crystal  space group  system  expt.  functional  remark  result
ordered Cs0.5Li0.5TaO3  Fm-3m, cubic  -  -  MACE-MPA-0+D3(BJ) (machine-learned potential)  without LO-TO splitting  highest zone-center phonon frequency 860 cm-1
yttrium scandium aluminum nitride (YSc2Al2N5)  R3m, rhombohedral  -  -  MACE-MPA-0+D3(BJ) (machine-learned potential)  -  bulk modulus 211 GPa
ordered MnGa0.5Al0.5Ge  P4mm, tetragonal  (110)-plane biaxial strain: -2.4%  -  DFT (LDA)  -  theoretical band gap 0.00 eV
Co-Ni-Cu compound CoNiCu  C2, monoclinic  (010)-plane biaxial strain: -1.5%  -  DFT-PBEsol  -  longest distance from Co to its first shell of neighbours 2.543 Å; strain normal to the (010) plane 1.262 %
Ga2B2N3P  Pmm2, orthorhombic  -  -  DFT (LDA)  -  theoretical band gap 0.00 eV
barium bismuth nickel oxide (BaBi2Ni2O7)  R32, rhombohedral  -  -  PBE+U  -  largest spin moment on one atom 2.040 μB
SbPbS2  P63/mmc  -  -  DFT (LDA)  -  volume 25.6 Å³/atom
GeSiN2O  Cm  -2.25% biaxial strain in the (100) plane  -  PET-MAD-S 1.6 (machine-learned potential)  -  volume 12.4 Å³/atom
gallium sulfide (GaS)  R-3m, rhombohedral  -3% uniaxial strain parallel to [1-100]  GaS (3-layer polytype, R-3m): band gap 2.55 eV (film, room-temperature photoluminescence)  GW (G0W0@PBE)  -  theoretical smallest direct gap 2.748 eV
Li-Zn compound LiZn  P4/mmm, tetragonal  -  LiZn (Fd-3m): volume 15.14 Å³/atom (diffraction)  DFT-PBEsol  -  volume 14.1 Å³/atom
GaAsP2Te6  R3, rhombohedral  -  -  rVV10  -  elastic constant C33 28.38 GPa; elastic constant C44 14.24 GPa; Poisson's ratio (Hill average) 0.308
GeSi5  P-3m1, trigonal  -  -  DFT-HSE06  -  theoretical smallest direct gap 1.496 eV
Ta-Mo compound Ta3Mo  P4/mmm, tetragonal  -  -  PET-OMAD-S (machine-learned potential)  -  volume 17.0 Å³/atom
cadmium tin copper oxide (CdSn3Cu2O6)  P4mm, tetragonal  -  -  rev-vdW-DF2  -  lattice constant a 3.882 Å; lattice constant c 11.99 Å; density 6.357 g/cm³; mean distance to the nearest neighbour 2.108 Å
ordered Cd0.5Zn0.5Se  P3m1, trigonal  same cell size and shape as CdZnS2  unstrained Cd0.5Zn0.5Se (alloy, F-43m): band gap 2.1 eV (experimental value quoted from Adachi's 2009 compilation)  GLLB-SC  -  theoretical smallest direct gap 1.895 eV
sodium magnesium vanadium oxide (NaMgVO4)  Cmcm, orthorhombic  uniaxial ε_[001] = +2%, ε⊥ = 0  -  DFT-PBEsol  -  energy relative to the unstrained cell 2.165 meV/atom; uniaxial stress, positive in tension 3.172 GPa
bismuth iron oxide (BiFeO3)  R3c, rhombohedral  -  ordered moment 3.9 μB (for Fe, give or take 0.2, including the spin that spreads onto neighbouring oxygen, at 5 K, by inelastic neutron scattering, on a single crystal)  DFT (LDA)  -  density of states within about 0.2 eV of the Fermi level 0.663 states/eV per atom; spin polarisation near the Fermi level -66.97 %; largest spin moment on one atom 2.161 μB
ordered Sn0.5Si0.5S2  P-4m2, tetragonal  -  -  DFT (LDA)  -  mean electron effective mass 0.45 m_e
chromium gold germanide (Cr6AuGe4)  R-3m, rhombohedral  -  -  DFT-PBE  -  largest spin moment on one atom 0.000 μB
cadmium nickel chloride (CdNi2Cl6)  -  sheet, same cell size and shape as MnNi2Cl6  -  DFT-PBEsol  -  ionization energy 6.52 eV
rocksalt HfN  Fm-3m, cubic  (001)-plane biaxial strain: +2.25%  -  revPBE  -  density of states within about 0.2 eV of the Fermi level 0.324 states/eV per atom; mean Fermi velocity 10.19 10⁵ m/s
ordered Ta0.5Nb0.5P  Imm2, orthorhombic  -  -  SevenNet-0+D3(BJ) (machine-learned potential)  -  bulk modulus 213 GPa
Ge5SiN8  Pm  -2% biaxial strain in the (100) plane  -  HSEsol  -  theoretical band gap 4.11 eV
Mn-Pt-Co-Pd compound MnPtCoPd  P4mm, tetragonal  -  -  DFT-PBEsol  not the ground state  density of states within about 0.2 eV of the Fermi level 0.900 states/eV per atom; mean Fermi velocity 3.090 10⁵ m/s; spin polarisation near the Fermi level -58.65 %; largest spin moment on one atom 3.634 μB; Drude plasma energy (mean over directions) 5.680 eV; Drude plasma energy (in the basal plane) 5.993 eV
Sr2RuSnO6  I4/m  -  -  DFT-PBEsol  -  volume 12.6 Å³/atom
beta-cristobalite SiO2  Fd-3m, cubic  at p = 1.5 GPa  SiO2 (Fd-3m) at ambient pressure: volume 15.04 Å³/atom (diffraction)  PET-MAD-S 1.6 (machine-learned potential)  -  volume 16.7 Å³/atom
cadmium nickel oxide (CdNiO2)  P3m1, trigonal  -  -  DFT (LDA)  -  volume 12.8 Å³/atom
magnesium zirconium oxide (Mg2ZrO4)  Imma, orthorhombic  +2% uniaxial strain parallel to [010]  -  DFT-PBEsol  -  longest distance from O to its first shell of neighbours 2.125 Å; mean transverse strain -0.610 %
ordered Al1.5Ga0.5O3  Cm, monoclinic  -  Al1.5Ga0.5O3 (alloy, R-3c): band gap 7.88 eV (film, XPS energy-loss onset)  HSE06@PBE  -  theoretical band gap 5.72 eV
β-Si3N4  -  -  Si3N4 (amorphous): band gap 5.0 eV (stoichiometric)  HSE06@PBE  -  theoretical band gap 5.79 eV
hafnium silicide (HfSi)  Pnma, orthorhombic  same cell size and shape as TiSi  -  PET-OMAD-S (machine-learned potential)  -  lowest optical phonon at the zone centre (negative if imaginary) 133.4 cm⁻¹
ordered Si0.5Ge0.5  P63/mmc, hexagonal  -  -  PET-OMat-S (machine-learned potential)  -  bulk modulus 59 GPa